{"formula": "CoNiSi₄", "sg": "C2/m", "xc": "PBEsol", "cell volume per atom [Å3/atom]": 12.6}
{"formula": "Na₂CdCl₄", "sg": "Pbam", "xc": "HSE06@PBE", "theoretical minimum vertical band gap [eV]": 5.123}
{"formula": "CrSnO₄(100)", "sg": "Cmmm", "case": "13.0-Å-thick slab", "xc": "PBEsol", "surface energy σ [J/m^2]": 1.14}
{"formula": "SrCaPbSnO₆", "sg": "Cm", "xc": "LAK", "remark": "doubtful: it includes the strain energy of another functional's geometry", "excess enthalpy over a mechanical mixture of C2/m Sr₂PbSnO₆ and C2/m Ca₂PbSnO₆ [meV/atom]": 4.797}
{"formula": "GaAl₄P₅", "sg": "Cm", "xc": "PET-OMat-S (machine-learned potential)", "cell volume per atom [Å3/atom]": 20.9}
{"formula": "hexagonal Li3P", "sg": "P63/mmc", "case": "(11-20) surface, 6.3 Å film", "xc": "PBE+D3", "electron affinity [eV]": 3.27}
{"formula": "FeNiZnSn(110)", "sg": "P4mm", "case": "6.4-Å-thick slab", "xc": "PBE", "theoretical band gap Eg [eV]": 0.00}
{"formula": "Ti₂CoCu(010)", "sg": "P2₁/m", "case": "4.5-Å-thick slab", "xc": "EAM (force field)", "surface energy σ [J/m^2]": 1.78}
{"formula": "CaCdF4", "sg": "Pmmn", "case": "Ag substituting for Ca, 1 in 4", "xc": "PBE", "theoretical largest spacing between adjacent energy levels near the Fermi level [eV]": 2.447, "theoretical energy of the lowest unoccupied state relative to the highest occupied state [eV]": 0.467}
{"formula": "TaVO₅(010)", "sg": "P2₁/m", "case": "9.3-Å-thick slab", "xc": "HSE06", "electron affinity [eV]": 4.78}
{"formula": "gold (Au)", "case": "(110) face, 13.0-Å-thick slab", "xc": "PBEsol+D3(BJ)", "density of states within about 0.2 eV of the Fermi energy [states/eV per atom]": 0.278}
{"formula": "Cd2Zn2SnGe3O12", "sg": "R3", "xc": "HSE06", "remark": "doubtful: it includes the strain energy of another functional's geometry", "excess enthalpy over a mechanical mixture of R3 CdZnSn₂O₆ and R3 CdZnGe₂O₆ [meV/atom]": 12.48}
{"formula": "CdZnSe2", "sg": "R3m", "case": "(11-20) surface, 8.3 Å film", "xc": "r2SCAN", "VBM depth below vacuum [eV]": 6.01}
{"formula": "AlIn₃Sb₄", "sg": "P-43m", "xc": "revTPSS", "remark": "doubtful: it includes the strain energy of another functional's geometry", "excess enthalpy over a mechanical mixture of F-43m InSb and F-43m AlSb [meV/atom]": 6.048}
{"formula": "ScInAlN₃(11-20)", "sg": "P3m1", "case": "6.2-Å-thick slab", "xc": "PBEsol", "mean nearest-neighbor separation [Å]": 2.016, "z_max − z_min of the slab's atomic positions [Å]": 4.869, "smallest interatomic separation [Å]": 1.908}
{"formula": "aluminum chloride (AlCl₃)", "sg": "C2/m", "case": "isolated sheet, 2 ML", "xc": "r2SCAN+D3(BJ)", "VBM depth below vacuum [eV]": 8.18}
{"formula": "YTh₃", "sg": "Pm-3m", "xc": "PET-MAD-S 1.6 (machine-learned potential)", "cell volume per atom [Å3/atom]": 31.8}
{"formula": "tin monoxide (SnO)", "sg": "Pmn2₁", "case": "isolated sheet, 1L", "xc": "HSE06", "electron affinity [eV]": 2.56, "experiment": "SnO (P4/nmm): electron affinity 3.8 eV (printed film about 4 nm thick, UPS)"}
{"formula": "In₂PAs", "sg": "P-4m2", "case": "neutral Va_{As}, pure-element reservoirs, 32-atom supercell", "xc": "RPBE", "remark": "doubtful: it includes the strain energy of another functional's geometry", "E_f [eV]": 2.05}
{"formula": "Ba₂PtH₆(110)", "sg": "Cmce", "case": "8.2-Å-thick slab", "xc": "PBEsol", "z_max − z_min of the slab's atomic positions [Å]": 7.271, "smallest interatomic separation [Å]": 1.656}
{"formula": "BaAlBO₃F₂", "sg": "P-62c", "case": "neutral Va_{Al}, periodic cell with 48 atoms", "xc": "r2SCAN", "total spin moment ms of the cell [μB]": 3, "maximum site-projected spin moment [μB]": 0.656}
{"formula": "Ni₃Bi₄(001)", "sg": "C2/m", "case": "10.9-Å-thick slab", "xc": "PBEsol", "density of states within about 0.2 eV of the Fermi energy [states/eV per atom]": 0.622}
{"formula": "silica (SiO₂)", "sg": "C222₁", "case": "(110) face, 12.9-Å-thick slab", "xc": "LDA", "mean nearest-neighbor separation [Å]": 1.597, "z_max − z_min of the slab's atomic positions [Å]": 10.35, "smallest interatomic separation [Å]": 1.538}
{"formula": "Al₃P₂As", "sg": "P1", "case": "neutral Alᵢ, periodic cell with 24 atoms", "xc": "PBE", "theoretical largest spacing between adjacent energy levels near the Fermi level [eV]": 0.553, "theoretical energy of the lowest unoccupied state relative to the highest occupied state [eV]": 0.000}
{"formula": "hexagonal tungsten disilicide", "case": "Nb_{W}, 1 out of 9", "xc": "LDA", "remark": "doubtful: it includes the strain energy of another functional's geometry", "substitutional energy [eV]": -1.00}
{"formula": "MoCr₃B₄", "sg": "Amm2", "case": "W_{Cr} (site 2 of 2), 11.1% W doping", "xc": "PBEsol", "lattice parameter along the a axis [Å]": 5.926, "length of lattice vector b [Å]": 2.993, "lattice parameter c [Å]": 8.024, "avg. dopant–NN distance (7 neighbors) [Å]": 2.280, "lattice volume change on a per-atom basis [%]": 2.214}
{"formula": "HfZrTi₆N₈", "sg": "Amm2", "xc": "LDA", "remark": "doubtful: it includes the strain energy of another functional's geometry", "excess enthalpy over a mechanical mixture of Cmmm ZrTi₃N₄ and Cmmm HfTi₃N₄ [meV/atom]": -0.152}
{"formula": "HfTiN₂", "sg": "Pmmn", "case": "Sn_{Ti}, 1 out of 8", "xc": "PBEsol", "density of states within about 0.4 eV of the Fermi energy [states/eV per atom]": 0.342}
{"formula": "MgSn2O3", "sg": "P21/m", "case": "(010) surface, 8.0 Å film", "xc": "PBE0@PBE", "theoretical minimum vertical band gap [eV]": 2.661}
{"formula": "SbSI", "sg": "Pnma", "xc": "PBE+D3(BJ)", "theoretical density [g/cc]": 5.395, "mean nearest-neighbor separation [Å]": 2.711, "lattice parameter along the a axis [Å]": 8.433, "length of lattice vector b [Å]": 4.056, "lattice parameter c [Å]": 10.10, "mean separation ⟨d⟩ between sulfur and its 3 closest neighbors [Å]": 2.626, "experiment": "density 5.33 g/cm³ (308 K, X-ray), a = 8.52, b = 4.1, c = 10.13 Å (diffraction, on the paper's own axes)"}
{"formula": "Ga₂TeS", "case": "isolated sheet", "xc": "r2SCAN", "remark": "doubtful", "electron affinity [eV]": 4.22}
{"formula": "ZnSnBr₆", "sg": "R3", "case": "isolated sheet, 3 ML", "xc": "PBE+D3(BJ)", "cleavage energy [J/m^2]": 0.21}